First-principles data

Within DFT-PBEsol, TiZn6O8 (Fm-3m) is found to have a formation energy of -1.7 eV/atom. In the lab, unstrained Sb2Se3 (orthorhombic, Pnma) shows a band gap of 1.2 eV. Within PBEsol+D3, orthorhombic Sb2Se3 (Pnma) (+4.5% shear strain between [001] and [010]) is found to have a calculated energy band gap of 0.8 eV. Ag6Si2O7 (P2/c) (+3% [010] uniaxial strain) was studied in mTASK, where its calculated smallest direct gap equals 1.221 eV. Within GLLB-SC, C4H5N3S (P-1) is found to have a CBM effective mass of 2.39 m₀. Within SCAN+rVV10, TaCu3S3Te (R3m) (-1% [1-100] uniaxial strain) (remark: doubtful) is found to have a CBM effective mass of 1.10 m₀. In experiments on CdS (F-43m) at ambient pressure, the volume is 24.81 Å³/atom (diffraction). Within WC, rock-salt CdS (Fm-3m) (at 5 gigapascals) is found to have a V/N of 19 Å³/atom. Within PET-OMat-S (machine-learned potential), Pt5AgP (P4/mmm) is found to have an elastic stiffness constant C44 of 37.96 GPa, a ν_VRH of 0.395, a vL (polycrystal) of 3.891 km/s, a polycrystalline transverse sound velocity of 1.619 km/s and a ΘD (elastic) of 217.2 K. VAl12 (Im-3) was studied in DFT-PBEsol, where its unit cell dimension a equals 7.520 Å, its mass density equals 2.927 g/cm3 and its average nearest-neighbor distance equals 2.687 Å.